First-principles data

At the r²SCAN+rVV10 level, TlZr2AsTe2 (0001) (space group P-3m1) shows a surface formation energy of 0.3 J m⁻².
According to r²SCAN, a neutral Ga monovacancy (V(Ga)) in FeGa2S4 (space group I-4) (Ga-rich) has an energy of formation of 3.2 eV.
According to r²SCAN+U, Ba4Sr5Mn8TiO27 (space group R3m) has a crystallographic density Dx of 5.40 g/cm³ and an energy above the convex hull of competing phases of 34 meV/atom.
According to r²SCAN, Ti13Sn8N7 (0001) (space group R3m) has a surface formation energy of 0.4 J m⁻².
According to r²SCAN, Cu2PtRe3N6 (space group P-62m) has a theoretical VBM–CBM gap of 0.0 eV.
At the r²SCAN level, TiAsS2 (space group P-3m1) shows an E_f of -1.1 eV per atom.
According to r²SCAN+U, CsNaMnAs2O6 (space group P2_1) has a theoretical Eg^SOC of 3.55 eV.
According to an optimally tuned hybrid (PBE-based), LiSr2CuAs2 (space group Pmmn) has a tuned short-range exact-exchange mixing parameter of 29.1 % and a second central moment of the Wannier function used in the tuning procedure of 3.57 Å².
According to r²SCAN+rVV10, RbTmZrSe4 (space group P-1) has a crystallographic density Dx of 4.97 g/cm³ and an energy above the convex hull of competing phases of -12 meV/atom.
At the r²SCAN level, CaV3O6 (space group P42/nmc) shows a crystallographic density Dx of 4.66 g/cm³, an energy above the convex hull of competing phases of 37 meV/atom, an E_coh of 6.12 eV per atom and a DOS at EF of 0.34 per eV per atom.
At the DD-RSH-CAM with spin-orbit coupling level, BTe (space group P63/mmc) shows a theoretical excess of the smallest direct bandgap over the fundamental bandgap at the DD-RSH-CAM level of 1.51 eV.
According to r²SCAN, PtGa (space group P6_3/mmc) has an E_f of -0.7 eV per atom. When PtGa (P213) is measured, the formation enthalpy is -114.6 kJ/mol (298 K, direct synthesis calorimetry).
According to r²SCAN, MgZn2Be3S6 (010) (space group Pc) has a surface formation energy of 0.6 J m⁻².
At the r²SCAN level, Hf3WN6 (space group Ia-3) shows a theoretical VBM–CBM gap of 1.4 eV.
According to G₀W₀@r²SCAN, AgHBrF (space group Cmc2_1) (start: r²SCAN) has a G0W0-corrected r2SCAN minimum direct band gap of 3.69 eV and a lowest direct bandgap relative to the fundamental bandgap (one-shot GW from r2SCAN) of 0.00 eV.
At the r²SCAN level, KBa2O(PO4) (space group I4/mcm) shows a crystallographic density Dx of 4.68 g/cm³, an energy above the convex hull of competing phases of 45 meV/atom and an E_coh of 5.32 eV per atom.